First-principles data

formula  symmetry  case  functional  remark  volume [Å³ per atom]  experiment
InAlS3  R3m  -  rev-vdW-DF2  -  22.1  -
monoclinic InAlSe$_3$  No. 9  -  r2SCAN meta-GGA  -  27.7  -
Zn6Te5O  Pm  -  SevenNet-0 (machine-learned potential)  -  26.6  -
1T-HfS$_2$  -  at a pressure of 6 GPa  rev-vdW-DF2  -  19.7  -
Zr$_3$AlC$_2$ MAX phase  No. 194  -  HISS  -  15.8  -
tetragonal FrNa$_2$AsSe$_4$  No. 121  -  PET-MAD-S 1.6 (machine-learned potential)  -  33.5  -
monoclinic Ba$_2$Mg$_2$Al  No. 12  -  HSE06 hybrid DFT  -  35.7  -
trigonal YAlWO$_6$  No. 149  -  mBEEF  -  11.8  -
SrB2S4  Cccm  -  revPBE0  -  20.1  SrB2S4 (R-3): volume = 21.93 Å³/atom (diffraction)
tetragonal Ti$_3$Fe$_2$In  No. 123  -  r2SCAN meta-GGA  -  14.9  -
tetragonal BaRh$_2$GeP  No. 107  -  optB88-vdW  -  20.9  -
cubic Ba$_2$ZnSeO$_6$  No. 225  +1.2% (001) biaxial strain  r2SCAN meta-GGA  -  12.8  -
rhombohedral BeMg$_3$Se$_4$  No. 160  -  PET-OMat-S (machine-learned potential)  -  24.5  -
ramsdellite TiO$_2$  No. 62  at a pressure of 5 GPa  SCAN+rVV10  -  10.6  TiO2 (Pnma) at ambient pressure: volume = 11.43 Å³/atom (diffraction)
hexagonal Ti$_2$P  No. 189  -  r2SCAN meta-GGA  -  14.7  -
Ga4AlBAs6  P3m1  -  GFN1-xTB (tight binding)  -  21.8  -
cubic CuBC$_4$N$_4$  No. 215  -  OFR2  -  15.6  -
monoclinic Na$_2$In$_2$Se$_3$Te  No. 5  -  SevenNet-l3i5 (machine-learned potential)  -  33.7  -
monoclinic Cd$_2$Si$_2$PSbAs$_2$  No. 5  -  MS0  -  24.6  -
monoclinic K$_2$Na$_2$Cu$_4$TeSe$_3$  No. 8  -  HSE06 hybrid DFT  -  23.5  -
Pd4Zn2CdSn  P4/mmm  -  PET-OMAD-S (machine-learned potential)  doubtful: it relaxed to a cell whose proportions differ from the given one's by over 8%  15.4  -
cubic MnSn$_4$  No. 229  -  HSE06 hybrid DFT  -  26.4  -
tetragonal Mn$_2$CoIn  No. 99  -  r2SCAN meta-GGA  -  15.1  -
tetragonal Mo$_2$RuNi  No. 123  -  r2SCAN meta-GGA  -  13.8  -
tetragonal BaIr$_2$As$_2$  No. 139  -  DFT-LDA  -  20.4  -
monoclinic Ag$_3$Mg$_2$BiO$_6$  No. 12  -  HISS+SOC  -  13.4  -
triclinic SrCaSb$_4$  No. 2  +1% (001) biaxial strain  HSE06 hybrid DFT  -  31.1  -
tetragonal Co$_2$HfGa  No. 123  +1.5% (001) biaxial strain  DFT (PBEsol)  -  13.3  -
Zn3Cd2In2S8  F222  -2.4% biaxial strain in the (001) plane  r2SCAN+SOC  -  22.7  -
rhombohedral BaZnInSn  No. 160  -  PET-OMat-S (machine-learned potential)  -  31.0  -
rhombohedral CaTiO$_3$  No. 148  -  r2SCAN+rVV10  -  12.0  CaTiO3 (Pnma): volume = 11.17 Å³/atom (diffraction)
monoclinic MgCdNb$_2$S$_7$  No. 5  -  r2SCAN meta-GGA  -  25.4  -